HSE06 gives Na2MgZnH6 (R-3) a calculated minimum direct energy gap of 2.57 eV.

r²SCAN gives PbHfS3 (Pnma) a V/N of 24 Å³ per atom. Experimentally, it has a volume of 23.40 Å³/atom (diffraction).

Quantum ESPRESSO (PBE, equivalent core) gives the H3C-Si-O-Si(NH)-OH dimer structure a Si 2p binding energy shift of the left atom of 1.34 eV and a 2p core-level shift (CLS) of the right-hand silicon atom of 2.04 eV.

r²SCAN predicts that NbCuB (Cmcm) has a net magnetic moment μ of 0.0 Bohr magnetons per atom.

r2SCAN+rVV10 gives LiGeBO4 (I-4) a V/N of 10 Å³ per atom. When it is measured, the volume is 9.99 Å³/atom (diffraction).

PBE predicts that Ba2CuO2I (C2/m) has a calculated minimum direct energy gap of 2.26 eV.

G0W0 with the Bethe-Salpeter equation (from r2SCAN) predicts that LiPbBr3 (R3c) has a lowest zero-momentum exciton energy EX (G0W0/BSE) of 4.64 eV and a calculated exciton binding energy Eb accounted for in the optical band gap of 0.65 eV.

PBE gives SrTh2Au2Si4 (P-6m2) a net magnetic moment μ of 0.0 Bohr magnetons per atom.

r²SCAN predicts that Sc5C2O3 (I4/mmm) has a calculated electronic band gap of 0.0 eV.

r²SCAN gives GaAl3O6 (R3) a formation enthalpy of -3.0 eV/atom.

r²SCAN predicts that cubic perovskite rubidium magnesium hydride has a calculated electronic band gap of 2.9 eV.

PBE predicts that the (001) face of CsNi2Se2 (I4/mmm) has a surface energy per unit area of 0.2 J/m2.

DD-r2SCANH with spin-orbit coupling gives RbGaMo2O8 (P-3m1) a calculated electronic band gap of 7.4 eV.

r2SCAN+rVV10 gives Bi2Pd2Pt7Te6 (Cm) a formation enthalpy of -0.3 eV/atom.

PBEsol predicts that CoPt4CuAl2 (Amm2) has a maximum local moment m_max of 1.62 Bohr magnetons, a spontaneous magnetization of 0.20 T, an absolute value of the spin polarization at EF of 31 % and an energy change from FM to the most stable non-FM ordering of 39 meV per magnetic atom.

HSE06 gives LuAlS3 (Pnma) a calculated minimum direct energy gap of 3.80 eV.

HSE06 predicts that V2Mo2O11 (P-1) has a calculated electronic band gap of 2.7 eV.

r2SCAN+rVV10 predicts that NiPdO4 (P2/c) has a density of 6.07 g/cm3 and an atomization energy per atom of 4.13 eV/atom.

PBEsol predicts that ScSBr (F-43m) has a net magnetic moment μ of 0.0 Bohr magnetons per atom.

rev-vdW-DF2 predicts that the (0001) face of SmSI (R-3m) (remark: 4f levels left out) has an ionization potential of 6.5 eV.

r²SCAN predicts that Na2Pb2S3 (I213) has a formation enthalpy of -0.9 eV/atom.

r²SCAN predicts that GaHf2N3 (R-3m) has a net magnetic moment μ of 0.0 Bohr magnetons per atom.

band alignment in G0W0 (on r2SCAN's bands) gives the (11-20) face of indium tellurate (P321) a G0W0 ionization potential of 8.52 eV and a one-shot GW electron affinity at the most stable facet of 4.83 eV.

HSE06 gives Mo3B2S9 (P-62m) a calculated minimum direct energy gap of 1.73 eV.

r2SCAN+rVV10 predicts that ZnNiF6 (P312) has a formation enthalpy of -2.0 eV/atom.

r²SCAN gives SmNiGe (P4/nmm) a density of 8.11 g/cm3, an E_compound − E_competing phases of 26 meV/atom and a DOS(EF) of 0.91 per eV per atom.

r²SCAN gives Rb3MoO4(OH) (C2) a calculated minimum direct energy gap of 3.54 eV.

r²SCAN predicts that ScRuSi (Pnma) has a formation enthalpy of -0.9 eV/atom.

VASP (PBEsol) gives W Σ5(210) grain boundary with two B atoms an EGB of -3.35 J/m2, an embrittlement potency of -0.490 eV per solute and a GB excess volume of 0.721 Å.

r²SCAN predicts that Ba3Sc2O5Se (P4/mmm) has a density of 5.47 g/cm3, an E_compound − E_competing phases of -13 meV/atom and an atomization energy per atom of 6.07 eV/atom.

PBE gives the (111) face of L12 NbRh3 a workfunction of 4.9 eV.

HSE (25% exact exchange in Si, 33% in Ge) predicts that Ge:Ga ([Ga] = 10^20.57 cm⁻³) grown at 900 °C has an acceptor ionization energy of 0.00983 eV.